WC run on BaCu₂O₂ [I4₁/amd, tetragonal] finished: volume = 16 Å³ per atom; vs lab value: volume 16.48 Å³/atom (diffraction)
BEEF-vdW run on Y₂TeS [R3m, rhombohedral] finished: volume = 25 Å³ per atom
DFT-LDA run on Ca₂ZrO₄ [I4/mmm, tetragonal] finished: volume = 14 Å³ per atom
r²SCAN run on TaNbPd₆ [P6̄m2, hexagonal], ε_biax = +1% in the (112̄0) plane finished: volume = 15 Å³ per atom